Computed values

Crystal	Symmetry	Case	measured	Functional	Mean atomic volume [Å^3/atom]
tetragonal Pt2Co3Si5	P4/mmm	-	-	HSE	11.8
C6H2F4O2	P21/c	+3% biaxial strain in the (010) plane	-	PET-MAD-S 1.6+D3(BJ) (machine-learned potential)	10.8
orthorhombic HgSrF4	Cmcm	-	-	r²SCAN	18.3
PbAl2ZrO6	R32	-	-	SevenNet-0 (machine-learned potential)	10.7
tetragonal Ga2Pt4FeMn	P4/mmm	-	-	GGA-PBEsol	14.1
L12 Pt3Sn	Pm-3m	+1% uniaxial strain along [111]	unstrained Pt3Sn (Pm-3m): volume = 16.00 Å³/atom (diffraction)	PET-OMAD-S (machine-learned potential)	16.1
orthorhombic W3TaSe8	Pmm2	+1.6% equibiaxial strain in (010)	-	r2SCAN+D3(BJ)	21.4
Al2TiO5	Pnnm	+2% biaxial strain in the (010) plane	-	PET-MAD-S 1.6 (machine-learned potential)	12.0